NaO5Pb3Pm (P21/m) was studied in r2SCAN, where its formation energy equals -1.88 eV/atom.

Mg3O5Ru (Pmma) was studied in r2SCAN (remark: the magnetic order is undecided), where its magnetization M equals 0.00 Bohr magnetons per atom.

Within r2SCAN+rVV10, CoCuMgNiSe4 (P21/m) (remark: the magnetic order is undecided) is found to have a largest local moment of 2.26 Bohr magnetons, a magnetic polarization J of 0.03 T and an absolute value of the spin polarization at EF of 12 %.

Ca3Fe4LaSn12 (Pm-3n) was studied in r2SCAN, where its largest local moment equals 2.35 Bohr magnetons, its magnetic polarization J equals 0.00 T, its absolute value of the spin polarization at EF equals 0.00 % and its lowest energy among non-FM spin configurations, referenced to FM equals -44.9 meV per magnetic atom.

CuMnOSe (P21/m) was studied in r2SCAN+rVV10, where its volumetric mass density equals 5.57 g/cc, its formation energy with respect to competing phases equals 79 meV per atom, its crystal binding energy relative to isolated atoms equals 4.34 eV/atom and its density of states at the Fermi level equals 0.32 per eV per atom.

a (105)-oriented Al2Fe2Ge surface (I4/mmm) was studied in r2SCAN, where its E_vac − EF equals 4.53 eV.

Within r2SCAN, NaTiHg (Pmm2) is found to have a volumetric mass density of 6.45 g/cc, a formation energy with respect to competing phases of 59 meV per atom, a crystal binding energy relative to isolated atoms of 2.21 eV/atom and a density of states at the Fermi level of 0.58 per eV per atom.

In experiments on FeSO4·H2O (C2/c), the volume is 10.12 Å³/atom (298 K, diffraction). Within r2SCAN+U, szomolnokite (FeSO4·H2O) (C2/c) is found to have a mean atomic volume of 10.2 Å³ per atom.

Zr4W3Re9 (Pm-3m) was studied in r2SCAN, where its magnetization M equals 0.00 Bohr magnetons per atom.

Within HSE06, AgF2Na (R-3m) is found to have a calculated band gap of 3.39 eV.

Mg2O3Zn (Cmc21) was studied in G0W0 from HSE06, where its minimum direct energy gap Eg from HSE06-based G₀W₀ equals 5.78 eV and its minimum direct gap minus fundamental gap (G0W0 on HSE06) equals 0.00 eV.

Within r2SCAN, Ho2Fe2Si2C (C2/m) is found to have a formation energy of -0.63 eV/atom.

N5Sc3W (P21/m) was studied in r2SCAN, where its formation energy equals -1.60 eV/atom.

Within r2SCAN, Cu3InZn3 (Pmmm) is found to have a magnetization M of 0.00 Bohr magnetons per atom.

Ba3Cu2Se4Sr (P3) was studied in r2SCAN, where its mean atomic volume equals 30.4 Å³ per atom.

CRuW2 (P63/mmc) was studied in r2SCAN, where its volumetric mass density equals 15.77 g/cc, its formation energy with respect to competing phases equals 84 meV per atom, its crystal binding energy relative to isolated atoms equals 7.48 eV/atom and its density of states at the Fermi level equals 0.43 per eV per atom.